First-principles data

Cs₂SnCl₃I [I4mm] by HISS+SOC => calculated band gap 2.16 eV
Ga5N4Sb [R3m] by HSE06 hybrid DFT => calculated band gap 0.00 eV
Cs₂CoS₂F [P3̄m1], +2.25% uniaxial strain along [0001] by HSE06 hybrid DFT => calculated band gap 2.27 eV
AuSeBr [P1̄] by HSE06+D3(BJ) => calculated band gap 1.00 eV
Na₂MgZrTe₄ [P2/m] by DFT (PBEsol) (remark: doubtful: the gap is so narrow that the bands may be crossed or inverted) => calculated band gap 0.04 eV
YTlGeI6 [P312] by evGW0@r2SCAN => calculated band gap 4.12 eV
NaAl₂S₃I [Cm], on the lattice of AgAl2S3I by DFT (PBEsol) => calculated band gap 2.07 eV
TaV₂S₅Se [P3m1] by HSE06+D3(BJ) => calculated band gap 0.00 eV
cotunnite-type PbBr₂ [Pnma], at 2 GPa by TPSS => calculated band gap 3.27 eV; vs lab value: PbBr2 (Pnma) at ambient pressure: band gap = 4.1 eV (8 K, two-photon excitation spectroscopy)
LuAs₂O₄Cl [P4/mmm] by PBEsol+D3 => calculated band gap 0.46 eV
AlGaSnI₆ [R3], +0.5% uniaxial strain along [1-100] by vdW-DF-cx => calculated band gap 2.11 eV
CdIn2GeO6 [R-3] by SCAN => calculated band gap 1.37 eV